Compound & Symmetry & System & Method & Remark & Result & lab value \\
\hline
hexagonal yttrium indium oxide & #185 & - & r2SCANh & - & high-frequency dielectric constant 3.84; lowest Γ-point optical vibrational wavenumber 77 1/cm; highest optical phonon frequency for q → 0 including the nonanalytic term 664 1/cm & - \\
SrAl3Si & #107 & - & DFT (r2SCAN) & - & minimum over directions of the phonon-limited resistivity ρ at 300 K (r2SCAN, with SOC correction if any) 15.76 uOhm cm & - \\
(010)-oriented beta-tin selenide surface & #63 & - & r2SCAN+rVV10 & - & ionization potential (IP) 4.42 eV & SnSe (orthorhombic (GeS-type, Pnma)): ionisation energy = 4.92 eV ((100) face, XPS secondary cut-off) \\
(110)-oriented Cu6Zn2Ge surface & #63 & - & DFT (r2SCAN) & - & surface energy per unit area 1.26 J/m² & - \\
(101)-oriented Mg5Rh6Ge surface & #71 & - & DFT (r2SCAN) & - & surface energy per unit area 1.90 J/m² & - \\
ZrSn2Se4 & #55 & - & r2SCAN+rVV10 & - & bulk elastic modulus 21 GPa & - \\
Hg2ZnS3 & #36 & - & Boltzmann equation in r2SCAN & - & proportion of κL due to wave-like phonon tunnelling at 300 K (Boltzmann equation, r2SCAN) 15.14 %; ratio of maximum to minimum directional lattice thermal conductivity at 300 K from the Boltzmann transport equation with the r2SCAN functional 1.60; smallest eigenvalue of the κL tensor at 300 K (r2SCAN-BTE) 0.63 W m⁻¹ K⁻¹; r2SCAN Boltzmann-equation mean phonon linewidth relative to frequency at 300 K 4.73 %; isotropic average of the lattice thermal conductivity tensor at 300 K (Boltzmann transport, r2SCAN meta-GGA) 0.77 W m⁻¹ K⁻¹ & - \\
TaV2C & #63 & - & DFT-PBEsol & - & resistivity of a square wire of width 8 nm at 300 K, including spin-orbit coupling 33.2 uOhm cm & - \\
CuVSbO6 & #7 & temperature: 300 & Boltzmann equation in PET-OMat, on a structure that the potential relaxed and DFT didn't & without scattering by spins & average phonon thermal conductivity at 300 K from Boltzmann transport with an ML potential 3.48 W m⁻¹ K⁻¹; BTE-calculated κ_latt in the direction of easiest heat flow at 300 K (ML interatomic potential) 3.88 W m⁻¹ K⁻¹; min. principal κL (300 K, BTE, MLIP) 3.20 W m⁻¹ K⁻¹; MLIP-based Boltzmann-transport lattice thermal conductivity anisotropy (highest/lowest direction) at 300 K 1.21; average isotopically pure lattice thermal conductivity at 300 K (BTE, machine-learning potential) 3.49 W m⁻¹ K⁻¹; aa component of the lattice thermal conductivity tensor at 300 K (phonon Boltzmann equation, ML interatomic potential) 3.36 W m⁻¹ K⁻¹ & - \\
Hf2AlSi2 & #71 & - & DFT (r2SCAN) & - & ρ_calc 8.81 g/cm^3; decomposition energy (negative if stable) 15 meV per atom; cohesive energy 5.80 eV per atom; DOS at the Fermi level 0.39 per eV per atom & - \\
(311)-oriented TiV2O4 surface & #227 & - & r2SCAN+U & - & surface energy per unit area 1.62 J/m² & - \\
(01-12)-oriented ScInS3 surface & #161 & - & r2SCAN+rVV10 & - & surface energy per unit area 0.67 J/m² & - \\
(110)-oriented NdZnGa3 surface & #107 & - & DFT (r2SCAN) & - & surface energy per unit area 0.87 J/m² & - \\
(20-1)-oriented YSb3S6 surface & #11 & - & r2SCAN+rVV10 & perhaps lowered by a distortion & surface energy per unit area 0.33 J/m² & - \\
orthorhombic germanium disulfide & #43 & - & r2SCAN+rVV10 & - & electron density-of-states effective mass 3.66 m_0; hole DOS mass 9.38 m_0; closest approach in energy of the next band to the lowest conduction band in the vicinity of the CBM 0.06 eV; lightest principal electron mass 1.56 m_0; largest principal value of the conduction-band effective mass tensor 2.54 m_0; magnitude of the exchange splitting of the conduction band edge 0.00 eV & - \\
SrCu9Zn2 & #141 & - & r2SCAN, with independent particles & - & film extinction coefficient at 365 nm 2.66; index of refraction of the film at 365 nm 1.37 & - \\